monoclinic VWNb2O8 (C2/m, #12), +1.6% biaxial strain in the (100) plane by GGA-PBE (remark: not the ground state) -> atomic volume 11.6 Å³/atom
half-Heusler NiMnSb (F-43m) by CHGNet 0.3.0 (machine-learned potential) -> atomic volume 17.3 Å³/atom; vs measured: volume 17.23 Å³/atom (diffraction)
TiWAs2 (Imm2), +1% biaxial strain in the (010) plane by GGA-PBEsol -> atomic volume 16.2 Å³/atom
monoclinic WNiO4 (P2/c, #13), +1.5% biaxial strain in the (001) plane by r²SCAN -> atomic volume 10.9 Å³/atom; vs measured: unstrained WNiO4 (P2/c): volume 10.65 Å³/atom (diffraction)
cubic Laves phase Al2La by GGA-PBEsol -> atomic volume 21.9 Å³/atom
SiO2 (P6222), -1.5% biaxial strain in the (10-10) plane by GGA-PBE -> atomic volume 13.8 Å³/atom; vs measured: unstrained SiO2 (P6222): volume 13.23 Å³/atom (diffraction)
rhombohedral CdPbS2 (R-3m, #166) by GGA-PBE -> atomic volume 23.8 Å³/atom
tetragonal TiZrBa2O6 (P4mm, #99), started as P4mm by PET-OMAD-S (machine-learned potential) -> atomic volume 13.7 Å³/atom
tetragonal Co7Mn (P4/mmm, #123), +2.4% biaxial strain in the (001) plane by GGA-PBEsol -> atomic volume 10.6 Å³/atom
monoclinic TiGeSi (C2/c, #15), -1% uniaxial strain along [001] by MACE-MPA-0 (machine-learned potential) -> atomic volume 15.0 Å³/atom
cubic NiHfGe (F-43m, #216), -2% biaxial strain in the (001) plane by MACE-MPA-0+D3(BJ) (machine-learned potential) -> atomic volume 16.0 Å³/atom
rock-salt ZnO (Fm-3m) by PET-OMat-S (machine-learned potential) -> atomic volume 10.2 Å³/atom; vs measured: ZnO (P63mc): volume 11.90 Å³/atom (293 K, diffraction)
tetragonal VBiCa2O6 (I4/m, #87) by GGA-PBE -> atomic volume 13.4 Å³/atom
In3Al3P2Sb4 (P3m1) by MACE-MPA-0 (machine-learned potential) -> atomic volume 29.5 Å³/atom
tetragonal SnTiCa2O6 (P4mm, #99) by rVV10 -> atomic volume 13.6 Å³/atom
orthorhombic AlSb (Cmcm, #63) by GGA-PBEsol -> atomic volume 22.5 Å³/atom; vs measured: AlSb (F-43m): volume 28.86 Å³/atom (diffraction)
δ′-NbN, +0.8% biaxial strain in the (0001) plane by MACE-MPA-0 (machine-learned potential) -> atomic volume 11.0 Å³/atom; vs measured: unstrained NbN (P63/mmc): volume 10.55 Å³/atom (diffraction)
orthorhombic Cd4Se2STe (Pmm2, #25), +3% uniaxial strain along [100] by GGA-PBE -> atomic volume 30.5 Å³/atom
tetragonal Ga3Co (P4_2/mnm, #136), -1% uniaxial strain along [001] by PET-OMat-S (machine-learned potential) -> atomic volume 15.9 Å³/atom; vs measured: unstrained Ga3Co (P42/mnm): volume 15.60 Å³/atom (diffraction)
tetragonal Cu3V13 (P4/mmm, #123) by GGA-PBEsol -> atomic volume 12.7 Å³/atom
orthorhombic Ni8PtCoFe2 (Amm2, #38), -1.2% uniaxial strain along [001] by GGA-PBEsol -> atomic volume 10.9 Å³/atom
tetragonal Cd4PtRh (I4/mmm, #139) by MACE-MPA-0 (machine-learned potential) -> atomic volume 22.4 Å³/atom
cubic Hf3GeO8 (Pm-3m, #221) by r²SCAN -> atomic volume 10.3 Å³/atom
monoclinic NbTa5N3 (Cm, #8), -1% biaxial strain in the (001) plane by GGA-PBE -> atomic volume 13.3 Å³/atom
tetragonal ZnSnO2 (P4mm, #99), at 0.5 GPa by PBE+D3(BJ) -> atomic volume 16.6 Å³/atom
trigonal ordered In0.25Al0.75N (P3m1, #156) by LDA -> atomic volume 11.4 Å³/atom
InGa2SbAs2 (P3m1) by LDA -> atomic volume 25.8 Å³/atom
rhombohedral GaCrO3 (R32, #155), +2.25% biaxial strain in the (0001) plane by PET-OMat-S (machine-learned potential) -> atomic volume 10.5 Å³/atom
trigonal Sn2GeTe3 (P-3m1, #164), -1% biaxial strain in the (11-20) plane by GGA-PBEsol -> atomic volume 28.9 Å³/atom
B1 AgCl by r²SCAN -> atomic volume 21.3 Å³/atom; vs measured: volume 21.33 Å³/atom (diffraction)
monoclinic FeMnLi2O4 (P2, #3), -1.5% biaxial strain in the (001) plane by PET-OMat-S (machine-learned potential) -> atomic volume 9.3 Å³/atom
rhombohedral Ti2SrB2O7 (R32, #155) by PET-OMat-S (machine-learned potential) -> atomic volume 16.2 Å³/atom